Formula & Space group & Method & Cell volume per atom [Å³ per atom] & experiment \\
\hline
orthorhombic AuCuZn$_2$ & Pmmn, no. 59 & vdW-DF2 & 16.6 & AuCuZn2 (Fm-3m): volume = 14.38 Å³/atom (diffraction) \\